First-principles data

According to PBEsol, SnGe₂C [R3m] has a density of states within about 0.4 eV of the Fermi level of 0.093 states/eV per atom.

According to HSE06, HfTi₅Mo₂Ga₄ [C2/m] (+0.8% biaxial strain in the (001) plane) has a density of states within about 0.4 eV of the Fermi level of 0.347 states/eV per atom, an energy relative to the unstrained cell of 1.873 meV/atom and a mean in-plane stress, positive in tension of 2.289 GPa.

According to r²SCAN+D4, Cu3AsSeS3 [R3m] has a density of states within about 0.4 eV of the Fermi level of 0.361 states/eV per atom and an energy of mixing from Cu3AsS4 and Cu3AsSe4 in the P-43m structure of 5.141 meV/atom.

At the optB88-vdW level, YbRu₂Si₂ [I4/mmm] shows a density of states within about 0.4 eV of the Fermi level of 0.413 states/eV per atom.

At the r²SCAN level, Al₆GaN₃As₄ [R3m] shows a density of states within about 0.4 eV of the Fermi level of 0.055 states/eV per atom.

According to PBEsol, FeAlO4 [P21/c] (on the lattice of RuAlO4) has a density of states within about 0.4 eV of the Fermi level of 0.330 states/eV per atom, a spin polarisation near the Fermi level of -30.04 % and a largest spin moment on one atom of 2.088 μB.

At the rSCAN level, TiNb₂N₃ [P6₃mc] shows a density of states within about 0.4 eV of the Fermi level of 0.567 states/eV per atom.

At the rev-vdW-DF2 level, SrLa2CSn [P4/mmm] shows a density of states within about 0.4 eV of the Fermi level of 0.386 states/eV per atom.

According to HSE12s, Y₃Zn₂In [P4/mmm] has a density of states within about 0.4 eV of the Fermi level of 0.588 states/eV per atom.

At the HSE03 level, ZrTa₂Rh₉ [P-3m1] (+2% uniaxial strain along [11-20], other dimensions held) shows a density of states within about 0.4 eV of the Fermi level of 0.471 states/eV per atom, an energy relative to the unstrained cell of 8.551 meV/atom and a uniaxial stress, positive in tension of 9.199 GPa.

As measured, MnV2O4 (Fd-3m) has an ordered moment of 4.2 μB (for Mn, roughly, at 5 K, by neutron diffraction, on a powder). According to WC, MnV₂O₄ [Fd-3m] (on the lattice of ZnV2O4) has a density of states within about 0.4 eV of the Fermi level of 0.793 states/eV per atom, a spin polarisation near the Fermi level of 66.73 % and a largest spin moment on one atom of 3.736 μB.

According to PBEsol, Ga7P2Bi3Sb2 [R3m] has a density of states within about 0.4 eV of the Fermi level of 0.105 states/eV per atom.

At the LDA level, Ti₅S₂Se₆Te₂ [P3m1] (+2% biaxial strain in the (0001) plane, other dimensions held) shows a density of states within about 0.4 eV of the Fermi level of 0.508 states/eV per atom.

At the PBEsol level, Ba₄Pt₂ZnCuSb₄ [Imm2] (-1% uniaxial strain along [001]) shows a density of states within about 0.4 eV of the Fermi level of 0.278 states/eV per atom, an energy relative to the unstrained cell of 0.772 meV/atom and a uniaxial stress, positive in tension of -0.926 GPa.

At the PBEsol level, VPd₂Zn [Cmmm] shows a density of states within about 0.4 eV of the Fermi level of 0.664 states/eV per atom.

At the r²SCAN+SOC level, Pt₁₀SnGe [P-1] shows a density of states within about 0.4 eV of the Fermi level of 0.743 states/eV per atom.

According to BEEF-vdW, TaMo₃Se₇Te [P3m1] (at 4.5 GPa) has a density of states within about 0.4 eV of the Fermi level of 0.259 states/eV per atom.

At the r²SCAN+rVV10 level, Pb₂NiN₂ [Fmmm] shows a density of states within about 0.4 eV of the Fermi level of 0.334 states/eV per atom and a largest spin moment on one atom of 1.072 μB.

According to LDA, HfZr₂N₃ [P-6m2] has a density of states within about 0.4 eV of the Fermi level of 0.257 states/eV per atom.

At the r²SCAN level, CaLaRhPd [C2] shows a density of states within about 0.4 eV of the Fermi level of 0.349 states/eV per atom and a highest zone-centre vibration of the computed cell of 186.8 cm⁻¹.

According to HSE12s, GeP2 [Pa-3] has a density of states within about 0.4 eV of the Fermi level of 0.166 states/eV per atom.

At the WC level, La₂Pt₂Mg [C2/m] shows a density of states within about 0.4 eV of the Fermi level of 0.764 states/eV per atom.

At the HSE06 level, La₂Ag₄Zn₃In [Amm2] shows a density of states within about 0.4 eV of the Fermi level of 0.520 states/eV per atom.

At the r²SCAN+D3(BJ)-ATM level, InCu₂Ga₃O₆ [C2/m] shows a density of states within about 0.4 eV of the Fermi level of 0.087 states/eV per atom.

At the LDA (VWN) level, Nb3Si2 [P4/mbm] shows a density of states within about 0.4 eV of the Fermi level of 0.601 states/eV per atom.

At the HSE03 level, Ge₃Sb₂SeTe₅ [R3m] shows a density of states within about 0.4 eV of the Fermi level of 0.247 states/eV per atom.

At the PBEsol level, Hf₂V₄CN₅ [P3m1] (on the lattice of Hf2Ti4CN5) shows a density of states within about 0.4 eV of the Fermi level of 0.672 states/eV per atom.

According to LAK, Ir₄Cu₅Pd [P2/m] has a density of states within about 0.4 eV of the Fermi level of 0.648 states/eV per atom.

At the PBEsol level, Nb₂WMo₉ [Immm] shows a density of states within about 0.4 eV of the Fermi level of 0.564 states/eV per atom, a shear modulus (Hill average) of 123.2 GPa, a Young's modulus (Hill average) of 320.6 GPa, a highest zone-centre vibration of the computed cell of 267.7 cm⁻¹, a Poisson's ratio (Hill average) of 0.301 and a longitudinal speed of sound in a polycrystal of 6.304 km/s.

At the HSE06 level, Cu₄AlGaS₆ [Cm] (+1.2% biaxial strain in the (001) plane) shows a density of states within about 0.4 eV of the Fermi level of 0.389 states/eV per atom, an energy relative to the unstrained cell of 2.254 meV/atom and a mean in-plane stress, positive in tension of 1.581 GPa.

At the PBEsol level, RhAs [Pnma] shows a density of states within about 0.4 eV of the Fermi level of 0.473 states/eV per atom.

At the PBEsol level, Nb₄Ni₄SiGe₃ [I4mm] (+1.5% uniaxial strain along [110], other dimensions held) shows a density of states within about 0.4 eV of the Fermi level of 0.728 states/eV per atom, an energy relative to the unstrained cell of 2.851 meV/atom and a uniaxial stress, positive in tension of 4.151 GPa.